First-principles data

Compound  Symmetry  Case  measured  Functional  Remark  Volume [Å³/atom]
PbBi₂TiO₆  R3  (0001) biaxial strain, ε = -1%  -  MACE-MPA-0+D3(BJ) (machine-learned potential)  -  15
Ga3PAs2  P3m1  -  -  r2SCAN  -  22
Pb₂ZrTiO₆  P4/mmm  at 7.5 GPa  -  LAK  -  13
PtPdGe₂  Pmc2₁  +3% uniaxial strain parallel to [001]  -  PET-OMAD-S (machine-learned potential)  -  16
Ge3Si11  R3m  +0.5% uniaxial strain along [0001]  -  Tersoff (force field)  -  21
Mg₆SnZnSe₈  C2/m  (001) biaxial strain, ε = -1%  -  PBE  -  21
ZrTiS₄  P3̄m1  (0001) biaxial strain, ε = -2.4%  -  PBE+D3(BJ)  -  19
SnSiO4  P21  -  -  MACE-MPA-0 (machine-learned potential)  -  19
TiPtSe₄  P2/m  -  -  PBE+D3(BJ)  -  21
Na2Si2O5  I41/a  -  volume 14.04 Å³/atom (diffraction)  PBEsol  -  15
tetragonal YOCl  P4/nmm  -  volume 16.75 Å³/atom (diffraction)  PBEsol  -  16
Sn₆S₅Se  P3̄m1  -  -  PBEsol  -  24
MgZn₃Se₄  Pmm2  -  -  PBE+D3(BJ)  -  24
NbN  P6₃mc  -  NbN (Fm-3m): volume 10.50 Å³/atom (diffraction)  PBE  -  13
Ge2N2O  Cmc21  +2.4% uniaxial strain along [001]  unstrained Ge2N2O (Cmc21): volume 13.68 Å³/atom (diffraction)  PBE  -  15
3R-WS2  R3m  +2% biaxial strain in the (10-10) plane  unstrained WS2 (R3m): volume 17.74 Å³/atom (diffraction)  PBE+D3(BJ)  -  18
D023 ZrAl3  I4/mmm  -  volume 17.26 Å³/atom (diffraction)  r2SCAN  -  17
CsNaPb₂Br₆  P4/mmm  at 3 GPa  -  PET-MAD-S 1.6 (machine-learned potential)  -  37
Si2N2O  Cmc21  -2% uniaxial strain along [100]  unstrained Si2N2O (Cmc21): volume 11.81 Å³/atom (diffraction)  LDA  -  12
NiCu₂Al₅  Pmm2  -  -  EAM (force field)  doubtful: it relaxed to a cell whose proportions differ from the given one's by over 8%  15
In3BP4  Pmmm  -  -  PBEsol  -  19
Li₂TaNbO₆  C2  +0.5% uniaxial strain parallel to [001]  -  SevenNet-l3i5 (machine-learned potential)  -  13
ZrGeSi2O8  P3m1  -  -  PBEsol  -  21
GaBiO₄  P3₁21  -  -  PBE  -  17